formula  symmetry  lab value  method  volume [Å³/atom]
rock salt CaO  #225  volume 13.91 Å³/atom (diffraction)  MS0  14.1